Calculated properties

## ZrAuIn (No. 216)
MACE-MPA-0 (machine-learned potential) results
remark: without LO-TO splitting
maximum zone-center phonon frequency (no LO-TO splitting): 137 cm⁻¹

## TaCrC (P3m1), +1.5% biaxial strain in the (11-20) plane, other dimensions held
PET-OMat-S (machine-learned potential) results
remark: without LO-TO splitting
maximum zone-center phonon frequency (no LO-TO splitting): 625 cm⁻¹

## WP2 (tungsten diphosphide) (No. 12), +3% uniaxial strain along [100]
r2SCAN meta-GGA results
remark: without LO-TO splitting
maximum zone-center phonon frequency (no LO-TO splitting): 449 cm⁻¹
measured: unstrained WP2 (C2/m): highest zone-centre phonon 508 cm⁻¹ (single crystal, Raman scattering)

## PtNi7 (No. 225)
PET-OMat-S (machine-learned potential) results
remark: without LO-TO splitting
maximum zone-center phonon frequency (no LO-TO splitting): 296 cm⁻¹

## Co5SbTe2 (I4/mmm)
rVV10 results
remark: without LO-TO splitting
maximum zone-center phonon frequency (no LO-TO splitting): 264 cm⁻¹

## Na2CuPS4 (I-42m)
HSE06 hybrid DFT results
remark: without LO-TO splitting
maximum zone-center phonon frequency (no LO-TO splitting): 544 cm⁻¹

## Zr2Ir (I4/mcm)
PET-OMat-S (machine-learned potential) results
remark: without LO-TO splitting
maximum zone-center phonon frequency (no LO-TO splitting): 193 cm⁻¹

## BaTaNbO6 (No. 8)
r2SCAN meta-GGA results
remark: without LO-TO splitting
maximum zone-center phonon frequency (no LO-TO splitting): 850 cm⁻¹

## ordered In0.5Al0.5Sb (No. 21)
DFT (PBEsol) results
remark: without LO-TO splitting
maximum zone-center phonon frequency (no LO-TO splitting): 261 cm⁻¹

## Ag2HgSnTe4 (I-42m)
DFT (PBEsol) results
remark: without LO-TO splitting
maximum zone-center phonon frequency (no LO-TO splitting): 178 cm⁻¹

## TiSe (titanium monoselenide) (No. 194)
PET-OMAD-S (machine-learned potential) results
remark: without LO-TO splitting
maximum zone-center phonon frequency (no LO-TO splitting): 284 cm⁻¹

## ordered Si0.5Ge0.125Sn0.375 (No. 8), -3% uniaxial strain along [100]
r2SCAN meta-GGA results
remark: without LO-TO splitting
maximum zone-center phonon frequency (no LO-TO splitting): 432 cm⁻¹

## h-boron nitride, +2.4% shear strain between [11-20] and [0001]
rVV10 results
remark: doubtful: differences from other cells or methods may come from unequal k-meshes, smearings or other settings; without LO-TO splitting
maximum zone-center phonon frequency (no LO-TO splitting): 1325 cm⁻¹
measured: unstrained BN (hexagonal layered (h-BN), P63/mmc): highest zone-centre phonon 1365 cm⁻¹ (powder, Raman spectroscopy)

## TaCu2In (No. 225), +2% biaxial strain in the (110) plane
HSE06 hybrid DFT results
remark: without LO-TO splitting
maximum zone-center phonon frequency (no LO-TO splitting): 187 cm⁻¹

## Al4NAs3 (No. 38)
PET-OMAD-S (machine-learned potential) results
remark: without LO-TO splitting
maximum zone-center phonon frequency (no LO-TO splitting): 545 cm⁻¹

## ordered Mg0.2Zn0.8Se (No. 119), -4.5% biaxial strain in the (001) plane
r2SCAN+D4 results
remark: without LO-TO splitting
maximum zone-center phonon frequency (no LO-TO splitting): 370 cm⁻¹